{"compound": "triclinic C10H8N2S", "space_group": "P-1", "observed": "volume 10.49 Å³/atom (120 K, diffraction)", "method": "r²SCAN+D3(BJ)", "volume [Å³ per atom]": 10.0}
{"compound": "trigonal cobalt platinum nickel silicide (CoPtNi2Si5)", "space_group": "P3m1", "method": "vdW-DF-cx", "density of states within about 0.2 eV of the Fermi energy [states/eV per atom]": 0.384}